rhombohedral Cr2Te3 (chromium(III) telluride) (R-3, No. 148), uniaxial strain ε = +2.4% along [0001] by PBEsol -> maximum spin magnetic moment on a single atom 2.782 μB, E_strained − E_unstrained 1.774 meV per atom, uniaxial stress σ (positive in tension) 1.033 GPa; vs experiment: Cr2Te3 (P-31c): ordered moment 2.78 μB (for Cr, the largest of three Cr sites, by neutron scattering, on a single crystal)
monoclinic K2CuF4 (potassium tetrafluorocuprate(II)) (C2/m, No. 12) by PBE -> maximum spin magnetic moment on a single atom 0.699 μB
tetragonal Li2CdV2O7 (I4/mmm, No. 139) by r²SCAN -> maximum spin magnetic moment on a single atom 0.000 μB
MoReTe4 (P-6m2) by PBE -> maximum spin magnetic moment on a single atom 0.462 μB
NaCl-type neodymium monoxide by PBEsol -> maximum spin magnetic moment on a single atom 3.391 μB
Ba2CaMnP3 (Cmce) by PBE -> maximum spin magnetic moment on a single atom 2.860 μB
hexagonal V5CoSb3 (P6_3/mcm, No. 193) by PBE -> maximum spin magnetic moment on a single atom 0.400 μB
Sr2NiTeO6 (I4/m) by PBE (remark: not the ground state) -> maximum spin magnetic moment on a single atom 1.525 μB
manganese metagermanate ilmenite by LDA+U -> maximum spin magnetic moment on a single atom 4.123 μB; vs experiment: ordered moment 4.6 μB (for Mn, 4.2 K, time-of-flight neutron powder diffraction)
Sr2TiRuO6 (I4/m) by HSE06 -> maximum spin magnetic moment on a single atom 1.184 μB
MnP-type iron monophosphide (Pnma, No. 62) by PBEsol -> maximum spin magnetic moment on a single atom 0.632 μB; vs experiment: ordered moment 0.46 μB (MnP-type orthorhombic, helimagnetic, for Fe, neutron diffraction)
LaPrCl6 (P-6), +1.6% biaxial strain in the (0001) plane by PBEsol -> maximum spin magnetic moment on a single atom 1.915 μB, E_strained − E_unstrained 1.434 meV per atom, average of the two in-plane principal stresses (tension taken as positive) 0.650 GPa
rutile nickel(II) fluoride (P4_2/mnm, No. 136) by r²SCAN -> maximum spin magnetic moment on a single atom 1.692 μB; vs experiment: ordered moment 2 μB (tetragonal, for Ni, 23 K)
pyrophanite (MnTiO3) (R-3), -1.5% biaxial strain in the (0001) plane by PBEsol -> maximum spin magnetic moment on a single atom 4.193 μB, average of the two in-plane principal stresses (tension taken as positive) -5.225 GPa; vs experiment: unstrained MnTiO3 (R-3): ordered moment 4.6 μB (for Mn, neutron diffraction)
monoclinic KCoZn3F9 (Cc, No. 9) by r²SCAN -> maximum spin magnetic moment on a single atom 2.770 μB
triclinic Y4Mn3ZnO12 (P-1, No. 2) by r²SCAN -> maximum spin magnetic moment on a single atom 3.750 μB
trigonal Sr3ZrTiRuO9 (P3m1, No. 156), uniaxial strain ε = -0.8% along [0001] by HSE06 (remark: doubtful: the run may have ended in a false, metastable or unconverged electronic or spin state) -> maximum spin magnetic moment on a single atom 1.158 μB
cubic BaSrNiWO6 (F-43m, No. 216), uniaxial strain ε = -0.8% along [001] by PBEsol -> maximum spin magnetic moment on a single atom 1.577 μB, E_strained − E_unstrained 0.531 meV per atom, uniaxial stress σ (positive in tension) -1.518 GPa
LiCrSi2O6 (C2/c), spins ferromagnetic by r2SCAN+rVV10 -> maximum spin magnetic moment on a single atom 2.381 μB; vs experiment: LiCrSi2O6 (monoclinic pyroxene, low-temperature, P21/c): ordered moment 2.06 μB (powder, for Cr, neutron diffraction)
rhombohedral Ba3Mn2S8 (R-3m, No. 166) by PBEsol (remark: not the ground state) -> maximum spin magnetic moment on a single atom 1.709 μB
tetragonal LiYVO4 (P4/nmm, No. 129) by r²SCAN -> maximum spin magnetic moment on a single atom 0.930 μB
CdCoMn4O8 (F-43m) by PBE+U -> maximum spin magnetic moment on a single atom 4.080 μB
Sc5Co2In4 (Pbam) by PBE -> maximum spin magnetic moment on a single atom 0.000 μB
VSe2 (vanadium diselenide), atomically thin sheet, at the lattice parameters of NbSe2 by PBEsol -> maximum spin magnetic moment on a single atom 0.960 μB
scacchite (manganese chloride) by HSE03 (remark: not the ground state) -> maximum spin magnetic moment on a single atom 4.572 μB
orthorhombic BaYNiO4 (Pnma, No. 62) by r²SCAN -> maximum spin magnetic moment on a single atom 0.900 μB
cubic Pt2MnO4 (Fd-3m, No. 227) by PBE+U -> maximum spin magnetic moment on a single atom 4.550 μB
trigonal Mn3Co6Ga2Ge (P-3m1, No. 164), uniaxial strain ε = -1.5% along [11-20] by PBE -> maximum spin magnetic moment on a single atom 2.836 μB, uniaxial stress σ (positive in tension) -3.729 GPa
tetragonal V2AsPO8 (I-4, No. 82), at the lattice parameters of Al2AsPO8 by PBEsol -> maximum spin magnetic moment on a single atom 1.729 μB
rhombohedral YCrO3 (yttrium chromite) (R-3c, No. 167), (0001) biaxial strain, ε = -1% by r²SCAN -> maximum spin magnetic moment on a single atom 2.749 μB; vs experiment: unstrained YCrO3 (orthorhombic perovskite, Pnma): ordered moment 3 μB (for Cr, neutron diffraction)
MnBiAlTe4, atomically thin sheet by RPBE -> maximum spin magnetic moment on a single atom 4.084 μB
rhombohedral CeB3C3 (R3m, No. 160) by LDA -> maximum spin magnetic moment on a single atom 0.000 μB